Calculated properties

Compound	Symmetry	Case	experiment	Functional	Remark	Result
Pd2CuSn	P4/mmm	neutral Sn-on-Cu antisite, 32-atom cell	-	rev-vdW-DF2	-	density of states within about 0.4 eV of the Fermi level 0.504 states/eV per atom
Pt<sub>5</sub>Cu	C2/m	-	-	MACE-MPA-0 (machine-learned potential)	-	volume 15.1 Å³ per atom
BaPt<sub>2</sub>Ga<sub>2</sub>	P4/nmm	-	-	TASK	-	calculated band gap 0.00 eV
BaPd2Ga	Pmmn	-	-	r²SCAN+SOC	-	volume 23.6 Å³ per atom
ScNiSn	F-43m	(110) surface, 4.3 Å film	-	PBEsol+DMFT	-	largest lasting moment of a d shell in the paramagnet 0.064 μB; largest instantaneous moment of a d shell 0.986 μB; mass enhancement of the quasiparticles 1.080
MgGa<sub>2</sub>SiN<sub>4</sub>	I-42m	germanium atom occupying a gallium lattice site (Ge<sub>Ga</sub>), sublattice concentration 1/10	-	PET-OMat-S (machine-learned potential)	-	substitution energy 0.99 eV
GeBi<sub>2</sub>Se<sub>4</sub>	R-3m	2D sheet, number of layers: 2	-	rVV10	-	electron affinity 5.10 eV
MgCd<sub>2</sub>ZnS<sub>4</sub>	R3m	neutral sulfur vacancy (V<sub>S</sub>) (next to 3 Mg and 1 Zn), 32 atoms per supercell	-	r²SCAN	-	mean outward shift of the defect site's first shell of neighbours -0.211 Å; largest shift of a host atom 0.595 Å
Nb2O5	P-1	Ge substituting for Nb, 1 in 8	undoped Nb2O5 (orthorhombic, Pbam): band gap 3.5 eV	HSE06	-	calculated widest gap near the Fermi level 2.917 eV; calculated gap between filled and empty levels 2.917 eV; net spin moment of the cell 1 μB; largest spin moment on one atom 0.820 μB
Ca<sub>5</sub>SbP<sub>2</sub>	I4/mcm	neutral antimony on the calcium site (Sb<sub>Ca</sub>) (3-fold site), vs. pure elements, 32 atoms/cell	-	HSE06	doubtful: it includes the strain energy of another functional's geometry	defect formation energy 1.85 eV
Sr<sub>5</sub>Cu<sub>3</sub>	Fmmm	palladium atom occupying a copper lattice site (Pd<sub>Cu</sub>) (8-fold site), sublattice concentration 1/12	-	r²SCAN+rVV10	-	density of states within about 0.4 eV of the Fermi level 0.641 states/eV per atom
LaTlI	P-3m1	2D sheet, number of layers: 2	-	HSE06+D3	-	ionization potential 4.13 eV
LaPdAuGe<sub>2</sub> (100)	P4/nmm	6.6 Å thin film	-	PBEsol	-	surface energy 1.24 J/m²
Lu4Hf3O12	P-1	-	-	HSE06	-	calculated widest gap near the Fermi level 6.178 eV; calculated gap between filled and empty levels 6.178 eV
Mn2CoO6	C2/m	sheet, 2 layers	-	r²SCAN+D3(BJ)	not the ground state	largest spin moment on one atom 2.688 μB
ZrTi2Se6	C2/m	sheet, 2 layers	-	rev-vdW-DF2	-	work function 5.56 eV
RbNaIrF<sub>6</sub>	P312	neutral lithium interstitial (Li<sub>i</sub>), vs. pure elements, 27 atoms/cell	-	LDA	doubtful: it includes the strain energy of another functional's geometry	defect formation energy -3.94 eV
TlF<sub>3</sub> (thallic fluoride)	Pnma	-	volume 12.25 Å³/atom (diffraction)	HSE06	-	volume 12.9 Å³ per atom
Hf<sub>2</sub>InC (hafnium indium carbide)	R3m	(11-20)-oriented surface, 6.6 Å thin film	-	vdW-DF	-	density of states within about 0.2 eV of the Fermi level 0.742 states/eV per atom
PtI<sub>3</sub> (platinum triiodide)	C2/c	-	PtI3 (phase not stated): formation enthalpy -36.4 kJ/mol, or -0.09432 eV/atom (298 K)	MS0	doubtful: it includes the strain energy of another functional's geometry	energy of formation -0.29 eV per atom
Hf<sub>3</sub>Te<sub>2</sub>	I4/mmm	molybdenum atom occupying a hafnium lattice site (Mo<sub>Hf</sub>) (13-fold site), sublattice concentration 1/15	-	HSE06+D3(BJ)	-	density of states within about 0.4 eV of the Fermi level 0.347 states/eV per atom
MgScSe2	P-3m1	S substituting for Se (next to 3 Mg and 3 Sc), 1 in 18	-	SevenNet-0 (machine-learned potential)	-	substitution energy -0.31 eV
YLuO<sub>3</sub>	Pnma	-	-	HSEsol	-	median energy of the optical transitions 10.38 eV
spinel Mg<sub>2</sub>VO<sub>4</sub>	-	manganese atom occupying a vanadium lattice site (Mn<sub>V</sub>), sublattice concentration 1/4	-	PBEsol	-	lattice constant a 8.356 Å; mean distance from the doped site to its 4 nearest neighbours 1.941 Å; change in volume per atom 1.028 %